Simulation summary

Compound & Space group & System & experiment & Theory & Remark & Result \\
\hline
LiPSe2 & Cc & - & - & PBEsol & - & cell volume per atom 20 Å^3/atom \\
TaWCr2P4 & Amm2 & at 9 GPa & - & PBEsol & - & DOS within ~0.2 eV of EF 0.440 states/eV per atom \\
CsBaVO3 & Cmce & - & - & PBE+U & - & maximum site-projected spin moment 1.810 μB \\
Sr3Ni2WO9 & P-3m1 & - & - & PBE+U & - & total magnetic moment per atom 0.1 Bohr magnetons per atom \\
AuCu I & - & biaxially strained by +1% in the (001) plane, cell otherwise fixed & - & EAM (force field) & without LO-TO splitting & ω_max(Γ) 205 1/cm \\
Hf2SiN4 & I-42d & -2.4% isotropic strain within the (001) plane & - & MACE-MPA-0+D3(BJ) (machine-learned potential) & - & strain energy per atom 15.15 meV/atom; average in-plane stress (tensile positive) -8.389 GPa \\
quadruple perovskite Mn7HgO12 & R-3 & - & - & r²SCAN & - & maximum site-projected spin moment 3.860 μB \\
WGePbO6 & P2 & at p = 1 GPa & - & PBEsol & - & distance from O to its farthest first-shell neighbor 1.830 Å; ΔV/V -10.52 % \\
YInSc5N7 & Cm & -1% isotropic strain within the (001) plane & - & PBE & - & strain energy per atom 2.963 meV/atom; average in-plane stress (tensile positive) -3.952 GPa \\
double perovskite Ba2CaTeO6 & - & at p = 3 GPa & - & PBEsol & doubtful & hole eff. mass (directional harmonic avg.) 1.401 mₑ \\
Nb2AsP & Imm2 & -2.25% biaxial strain in the (001) plane & - & PBEsol & - & distance from P to its farthest first-shell neighbor 2.515 Å; ε⊥ (normal to the (001) plane) 2.415 % \\
Li5VO5 & C2/c & - & - & PBE+U & - & a 5.577 Å; b 9.018 Å; c-axis lattice parameter 8.813 Å; β angle of the conventional unit cell 104.4 deg \\
Si3CO8 & C2 & -0.75% isotropic strain within the (001) plane & - & PBE+D3 & - & hole eff. mass (directional harmonic avg.) 2.159 mₑ \\
SrHfO3 & Imma & +1% uniaxial strain along [100] & unstrained SrHfO3 (perovskite): density = 7.74 g/cm³ (from unit-cell volume) & PBEsol & - & a 5.813 Å; b 8.078 Å; c-axis lattice parameter 5.757 Å; calculated density 7.717 g/cm^3; average distance from each atom to its closest neighbor 2.155 Å; shortest Sr–neighbor distance in the first coordination shell 2.494 Å \\
LiAu6Cd & P4/mmm & shear strain of +4.5% between the [110] and [001] directions & - & PBEsol & doubtful & DOS within ~0.2 eV of EF 0.292 states/eV per atom \\
SnSiO4 & Pc & - & - & HSE06@PBE & - & theoretical energy gap 5.0 eV \\
KCNSe & Pbcm & - & - & HSE06@PBE & - & theoretical energy gap 4.7 eV \\
AuBi4 & Ccce & - & - & PBE & - & cell volume per atom 31 Å^3/atom \\
CsCeO2 & P4/mmm & +2% uniaxial strain along [001], other dimensions held & - & r²SCAN & - & average band velocity magnitude at EF 1.290 10⁵ m/s; maximum site-projected spin moment 0.504 μB \\
BiSbSeTe2 & - & two-dimensional (2D) nanosheet & - & r²SCAN & doubtful & conduction band minimum below the vacuum level 4.4 eV \\
MnFeNi2 & C2/m & under uniaxial strain of -1% in the [100] direction & - & PBEsol & not the ground state & total magnetic moment per atom 1.3 Bohr magnetons per atom \\
hcp palladium & P63/mmc & - & Pd (Fm-3m): volume = 14.71 Å³/atom (diffraction) & TPSS & - & cell volume per atom 15 Å^3/atom \\
CoVSe4 & Cmmm & - & - & r²SCAN & - & DOS within ~0.2 eV of EF 0.630 states/eV per atom \\
SnPtS4 & P-3m1 & - & - & PET-OMAD-S+D3(BJ) (machine-learned potential) & doubtful: it relaxed to a cell whose proportions differ from the given one's by over 8% & lowest zone-center optical phonon frequency (negative if imaginary) 47.25 1/cm \\